Computed values

L-SbOF (Pnma) / PBE+D3(BJ) / cell parameter a 8.725 Å / unit-cell edge length b 4.121 Å / c-axis lattice parameter 5.485 Å [experiment: a = 8.873, b = 4.099, c = 5.483 Å (diffraction, on the paper's own axes)]
PtNiAl3 (P3m1, trigonal), Ga replacing Ni, 1 in 6 / r²SCAN / cell parameter a 4.159 Å / c-axis lattice parameter 5.034 Å / avg. dopant–NN distance (11 neighbors) 2.728 Å / change in cell volume per atom 2.161 %
Sn2Si3Ge5 (Cm, monoclinic) / PBEsol / cell parameter a 7.057 Å / unit-cell edge length b 4.075 Å / c-axis lattice parameter 16.86 Å
CdZn3O4 (Amm2, orthorhombic) / PBEsol / cell parameter a 3.296 Å / unit-cell edge length b 7.843 Å / c-axis lattice parameter 8.258 Å / density 5.796 g/cm^3 / mean nearest-neighbor separation 1.977 Å / average distance from O to its 4 nearest neighbors 2.028 Å
Pb3S2Te (P-3m1, trigonal), Se replacing Te, 1 in 4 / r²SCAN / cell parameter a 4.336 Å / c-axis lattice parameter 10.62 Å / avg. dopant–NN distance (6 neighbors) 3.128 Å / change in cell volume per atom -1.347 %
RbSn2AsBr2 (P-6m2, hexagonal), Se replacing Br, 1 in 8 / r²SCAN / cell parameter a 4.225 Å / c-axis lattice parameter 12.49 Å / avg. dopant–NN distance (6 neighbors) 3.271 Å / change in cell volume per atom -0.721 %
InGaSe2 (P4/mmm, tetragonal) / PBE / cell parameter a 4.074 Å / c-axis lattice parameter 5.741 Å
CuCo2S4 (I41/amd, tetragonal) / PBE / cell parameter a 6.702 Å / c-axis lattice parameter 9.478 Å